DFT results

Q: What does BLYP give for Ga<sub>5</sub>As<sub>4</sub>Sb [I-4m2, tetragonal]?
A: The volume is 26.8 Å³ per atom.

Task: estimate the PBE result for half-Heusler TiNiSi (uniaxial [111] strain of +0.8%).
Answer: volume 14.5 Å³ per atom
In the lab, unstrained TiNiSi (Pnma) shows a volume of 13.19 Å³/atom (diffraction).

Q: What does PBEsol give for Nb2AsP [Cc] (-1.6% biaxial strain in the (001) plane)?
A: The theoretical band gap is 0.00 eV.

Q: What does PBE0@PBE give for GaP (uniaxial [110] strain of -2%)?
A: The theoretical band gap is 2.70 eV.
As measured, unstrained GaP (F-43m) has a band gap of 2.35 eV.

Q: What does PBEsol give for a sheet of VCrBr6 (on the lattice of VCrCl6)?
A: The mean distance to the nearest neighbour is 2.458 Å, the height between the outermost atoms is 2.960 Å and the mean distance from the Br site to its 2 nearest neighbours is 2.466 Å.

Q: What does rSCAN give for AuIn [Pm-3m, cubic] (remark: doubtful)?
A: The mean Fermi velocity is 10.74 10⁵ m/s.

Task: estimate the PBEsol result for Fe<sub>2</sub>PtNi [Cmmm, orthorhombic] ((010) plane strained biaxially by +1.5%).
Answer: longest distance from Fe to its first shell of neighbours 2.647 Å and strain normal to the (010) plane -1.465 %

Q: What does PBEsol give for WTa [P2<sub>1</sub>/m, monoclinic]?
A: The theoretical band gap is 0.00 eV.

Q: What does PBEsol give for CdZn<sub>4</sub>S<sub>5</sub> [R3m, rhombohedral]?
A: The energy of formation is -0.76 eV per atom.

Q: What does LDA give for Mg2CdSnO4 [P4mm] (remark: doubtful: it includes the strain energy of another functional's geometry)?
A: The energy of formation is -1.84 eV per atom.

Task: estimate the PBEsol+D3(BJ) result for In<sub>2</sub>CuSn [C2/m, monoclinic].
Answer: density of states within about 0.2 eV of the Fermi level 0.380 states/eV per atom and mean Fermi velocity 11.37 10⁵ m/s

Task: estimate the r2SCAN+D3(BJ)-ATM result for ZrTi<sub>3</sub>O<sub>8</sub> [Cm, monoclinic].
Answer: volume 12.6 Å³ per atom

Q: What does PBE give for MoReTe4 [P-6m2]?
A: The net moment is 0.11 μB per atom.

Q: What does r2SCAN+rVV10 give for cubic K<sub>2</sub>TeBr<sub>6</sub> [Fm-3m, cubic] (remark: doubtful: it includes the strain energy of another functional's geometry)?
A: The energy of formation is -1.32 eV per atom.

Q: What does PBE give for HfZr<sub>2</sub>VN<sub>4</sub> [Pmm2, orthorhombic]?
A: The density of states within about 0.2 eV of the Fermi level is 0.439 states/eV per atom, the spin polarisation near the Fermi level is 18.69 % and the largest spin moment on one atom is 1.432 μB.

Task: estimate the PBE result for wurtzite ZnS ((0001) in-plane biaxial strain of +2.4%, no out-of-plane cell relaxation).
Answer: energy relative to the unstrained cell 10.66 meV/atom and mean in-plane stress, positive in tension 3.579 GPa

Q: What does MACE-MPA-0 (machine-learned potential) give for In<sub>2</sub>GaAlS<sub>6</sub> [R3, rhombohedral]?
A: The volume is 20.4 Å³ per atom.

Q: What does r2SCAN give for NaCu<sub>2</sub> [Fd-3m, cubic] (remark: without LO-TO splitting)?
A: The top optical phonon is 246 cm⁻¹.

Q: What does r2SCAN give for monoclinic CsH<sub>2</sub>PO<sub>4</sub> [P2<sub>1</sub>/m, monoclinic]?
A: The shortest distance from P to its first shell of neighbours is 1.503 Å and the longest distance from P to its first shell of neighbours is 1.581 Å.

Q: What does MACE-MPA-0 (machine-learned potential) give for Zn<sub>3</sub>SeTe<sub>2</sub> [C222<sub>1</sub>, orthorhombic]?
A: The bulk modulus is 48 GPa.

Task: estimate the PBEsol result for PbZrO<sub>3</sub> [P4mm, tetragonal].
Answer: mean distance to the nearest neighbour 2.134 Å, lattice constant a 4.117 Å and mean distance from the Zr site to its 5 nearest neighbours 2.063 Å

Q: What does AM05 give for WMo [Cmmm, orthorhombic] (uniaxial [001] strain of -0.8%) (remark: without LO-TO splitting)?
A: The top optical phonon is 259 cm⁻¹.

Task: estimate the r2SCAN result for Zr<sub>2</sub>SiGe [Pmmm, orthorhombic].
Answer: density 6.236 g/cm³, mean distance to the nearest neighbour 2.738 Å, lattice constant a 3.793 Å, lattice constant b 3.950 Å, lattice constant c 5.031 Å and mean distance from the Zr site to its 12 nearest neighbours 3.029 Å

Task: estimate the PBEsol result for CsCl-type CsF [Pm-3m].
Answer: bulk modulus 32 GPa
In the lab, CsF (NaCl structure, Fm-3m) shows a bulk modulus of 23.89 GPa (298 K, from single-crystal elastic constants).